DFT results

## VIr2 (I41/amd), neutral Ir vacancy, Ir-rich
r2SCAN meta-GGA results
energy of formation: 2.9 eV

## Al$_{4}$CdP$_{4}$Se (Cm, no. 8)
r2SCAN+rVV10 results
bulk modulus K: 83 GPa

## antiperovskite SnSc$_{3}$C(110) surface
r2SCAN+rVV10 results
workfunction: 2.7 eV

## ZrSc$_{2}$N$_{3}$ (I4/mmm, no. 139)
r2SCAN meta-GGA results
theoretical density: 5.33 g cm⁻³
energy relative to the most stable decomposition products: 2 meV atom⁻¹
cohesive energy (E$_{coh}$): 6.83 eV per atom
total density of states (TDOS) at E$_{F}$: 0.18 per eV per atom

## BiLaOS$_{2}$ (P4/nmm, no. 129)
the RPA on parting layers (on PBEsol's orbitals, with r2SCAN+D4's spacing and relaxation) results
ACFDT-RPA exfoliation energy E$_{exf}$: 32.9 meV Å⁻²

## Pd$_{7}$Fe$_{5}$(40$\bar{1}$) surface (C2/m, no. 12)
r2SCAN meta-GGA results
workfunction: 4.6 eV

## Cd3W(H2PO3)8·4H2O (P1)
r2SCAN+rVV10 results
theoretical density: 3.22 g cm⁻³
energy relative to the most stable decomposition products: 87 meV atom⁻¹
cohesive energy (E$_{coh}$): 4.16 eV per atom

## Al$_{5}$La$_{3}$O$_{12}$ garnet, Al self-interstitial (Al$_{\mathrm{i}}$)
the study of a defect (r2SCAN, against HSE06's band edges, with one trapped carrier's self-interaction removed) results
E$_{form}$ (mid-gap Fermi level, growth conditions favoring the defect): -0.84 eV
interstitial formation energy at mid-gap (elemental reference): -0.94 eV

## LaOBr (P4/nmm)
a calculation of Ce³⁺'s light (r2SCAN+U ΔSCF and a learned potential's force constants) results
linewidth of each of the two Ce(III) emission sub-bands at 300 K: 248 meV

## Zn$_{7}$Hg$_{8}$PbO$_{16}$ (C2/m, no. 12)
r2SCANh results
formation energy per atom: -0.9 eV per atom

## cubic PbHfO3 (Pm-3m)
HSE06 hybrid DFT results
computed minimum direct band gap: 3.50 eV
lab value: PbHfO3 (perovskite, Pbam): band gap = 3.4 eV (optical measurement)

## cesium dithionate (P6$_{3}$mc, no. 186)
G0W0 from r2SCAN results
computed QP gap at the G0W0 level: 8.74 eV

## V$_{2}$AgLiO$_{4}$F$_{4}$ (P2/c, no. 13), neutral O vacancy defect (Va$_{\mathrm{O}}$), O-rich
HSE06+D3 results
energy of formation: 2.2 eV

## L-Ta$_{3}$LiO$_{8}$(001) surface
r2SCAN meta-GGA results
NH$_{3}$ adsorption energy (ΔE$_{ads}$) at a cationic metal or metalloid center: -1.43 eV

## ZnMg$_{2}$As$_{2}$ (P3m1, no. 156)
r2SCAN+rVV10 results
elongation of the equilibrium crystal shape: 1.07

## Hf$_{7}$Ba$_{2}$O$_{16}$ (R$\bar{3}$, no. 148)
r2SCAN meta-GGA results
electron polaron level below the CBM: 1.21 eV
electron self-trapping energy: 0.10 eV
energy level below the CBM of an electron self-trapped on Hf: 1.21 eV

## ordered CdTe$_{0.5}$S$_{0.5}$ (I$\bar{4}$2d, no. 122)
r2SCAN+rVV10 results
average volume per atom: 29 Å³/atom

## Cu$_{8}$YLi$_{3}$ (R3m, no. 160)
r2SCAN meta-GGA results
computed E$_{g}$: 0.0 eV

## K3NaW2O8 (C2/c)
r2SCAN meta-GGA results
net spin moment: 0.0 μB/atom

## LiNa$_{3}$TeO$_{5}$ (P$\bar{1}$, no. 2)
r2SCAN+rVV10 results
theoretical density: 4.10 g cm⁻³
energy relative to the most stable decomposition products: -3 meV atom⁻¹
cohesive energy (E$_{coh}$): 3.98 eV per atom

## GeTeS (P2$_{1}$/c, no. 14)
r2SCAN+rVV10 results
closest approach in energy of the next band to the lowest conduction band in the vicinity of the CBM: 0.00 eV
minimum directional electron effective mass: 0.70 m₀
m*$_{e}$ along the heaviest axis: 1.74 m₀
magnitude of the exchange splitting of the conduction band edge: 0.00 eV
energy separation to the next conduction band at the CBM: 0.04 eV
smallest separation ΔE$_{min}$ to the next band for near-edge hole states: 0.02 eV

## Ni4Sb3Te5 (R3), (10-11) surface
r2SCAN meta-GGA results
remark: on the Te side of (10−11), next to Ni
H$_{2}$ dissociation barrier starting from the gas-phase molecule at the r2SCAN level: 0.61 eV
E$_{TS}$(H$_{2}$ dissociation, r²SCAN): 0.61 eV

## BiOS (I4/mmm, no. 139)
rev-vdW-DF2 results
theoretical density: 7.49 g cm⁻³
energy relative to the most stable decomposition products: 41 meV atom⁻¹

## CuAu5Si (P4/mmm)
r2SCAN meta-GGA results
bulk modulus K: 145 GPa